First-principles data

tetragonal Mg2Cd3S5 in I-4m2 by mBEEF → cell volume per atom 24 Å3/atom
orthorhombic Pt5ZnAl2 in Cmmm by PET-OMat-S (machine-learned potential) → cell volume per atom 15 Å3/atom
cubic YbPt in Pm-3m by r2SCAN+rVV10 → cell volume per atom 19 Å3/atom [observed: YbPt (Pnma): volume = 20.63 Å³/atom (diffraction)]
rhombohedral Ba4TiRu3O12 in R-3m, pressurized to 7.5 GPa by DFT (PBEsol) (remark: doubtful) → cell volume per atom 13 Å3/atom
tetragonal NICl6 in P-421m by SevenNet-l3i5+D3(BJ) (machine-learned potential) → cell volume per atom 28 Å3/atom
monoclinic Pb6Se5Te in C2/m, pressurized to 2 GPa by DFT (PBEsol) → cell volume per atom 28 Å3/atom
orthorhombic SbF3 in Ama2 by r2SCAN+D3(BJ) → cell volume per atom 15 Å3/atom [observed: volume = 16.76 Å³/atom (diffraction)]
cubic Mn3FeRu12 in Im-3m by MACE-MPA-0 (machine-learned potential) → cell volume per atom 13 Å3/atom
cubic GaCdBi2 in Fm-3m by rMS-RPBEl → cell volume per atom 26 Å3/atom
triclinic SrCdGe2As4 in P1 by DFT (r2SCAN) → cell volume per atom 26 Å3/atom
cubic Hf6NiPt in Pm-3 by hybrid DFT (HSE06) → cell volume per atom 19 Å3/atom
hexagonal Nb3VSe8 in P-6m2 by SCAN+rVV10 (remark: doubtful) → cell volume per atom 22 Å3/atom
tetragonal Y4Au3Sb in I4/mmm by BEEF-vdW → cell volume per atom 25 Å3/atom
CdSn4Se5 in I4/mmm by PET-MAD-S 1.6 (machine-learned potential) → cell volume per atom 27 Å3/atom
rhombohedral CAl4Br6O in R3m by SevenNet-0+D3(BJ) (machine-learned potential) → cell volume per atom 29 Å3/atom
Na3LuCl6 in R3 by PBEsol+SOC → cell volume per atom 25 Å3/atom
orthorhombic Ta6W5Nb in Immm, -1% isotropic strain within the (001) plane by DFT (PBEsol) → cell volume per atom 17 Å3/atom
orthorhombic Ir7Pt in Fmm2, +1.5% [001] uniaxial strain by DFT (r2SCAN) → cell volume per atom 15 Å3/atom
cubic RhCo2 in Fd-3m by DFT (LDA) → cell volume per atom 11 Å3/atom
monoclinic In4TeS3 in P21 by DFT (r2SCAN) → cell volume per atom 28 Å3/atom
Co2NiCu2 in C2/m by PET-OMat-S (machine-learned potential) → cell volume per atom 11 Å3/atom
Kr in P63/mmc, at 2 GPa by rev-vdW-DF2 → cell volume per atom 36 Å3/atom
Ag2InSbSe4 in I-4m2, +0.5% biaxial strain in the (001) plane by DFT (r2SCAN) → cell volume per atom 23 Å3/atom
tetragonal TaMo7 in P4/mmm, -1.6% [110] uniaxial strain by SevenNet-0 (machine-learned potential) → cell volume per atom 16 Å3/atom